formula & space group & functional & bulk modulus B_0 [GPa] & measured \\
\hline
Cu₂InAlSe₄ & P3̄m1, trigonal & PBE & 52 & - \\
Cd₄ZnO₅ & I4/m, tetragonal & MACE-MPA-0 (machine-learned potential) & 129 & - \\
Cd₂Hg₅S₇ & R3m, rhombohedral & PET-MAD-S 1.6 (machine-learned potential) & 56 & - \\
Pb₂Hg₂SSe₃ & Pm, monoclinic & PET-OMat-S (machine-learned potential) & 37 & - \\
Ag₃BiO₃ & R3c, rhombohedral & MACE-MPA-0 (machine-learned potential) & 23 & - \\
HfTiRuN₃ & P3m1, trigonal & PET-OMAD-S (machine-learned potential) & 259 & - \\
Ge₇C & Amm2, orthorhombic & SevenNet-l3i5 (machine-learned potential) & 64 & - \\
In₃Ga₂N₅ & Cm, monoclinic & PET-OMat-S (machine-learned potential) & 134 & - \\
TaN & P63/mmc & PET-MAD-S 1.6 (machine-learned potential) & 290 & TaN (P-6m2): bulk modulus = 369 GPa (powder, synchrotron XRD in a diamond anvil cell to 41 GPa) \\
PtMgO₂ & R3̄m, rhombohedral & SevenNet-l3i5 (machine-learned potential) & 136 & - \\
YSc3GaN5 & R3m & PET-OMat-S (machine-learned potential) & 183 & - \\
body-centered cubic barium & - & PBE & 9 & bulk modulus = 10.3 GPa (bcc, 298 K, annealed) \\